Calculated properties

Formula  Symmetry  Case  experiment  Method  Theoretical Eg (direct) [eV]
hexagonal SrO (strontium monoxide)  P63/mmc  (10-11) surface, t_film = 6.0 Å  SrO (Fm-3m): smallest direct gap = 5.79 eV (at X, at an unstated temperature, by optical measurements, on a single crystal)  rMS-RPBEl  2.182
orthorhombic BaMgO2(010) surface  Pnma  t_film = 8.7 Å  -  BEEF-vdW  1.746
rhombohedral CdAlAsSe(11-20) surface  R3m  t_film = 8.2 Å  -  hybrid DFT (HSE06)  2.471
monoclinic PbCdOCl2(010) surface  P21/c  t_film = 12.0 Å  -  HSEsol  4.486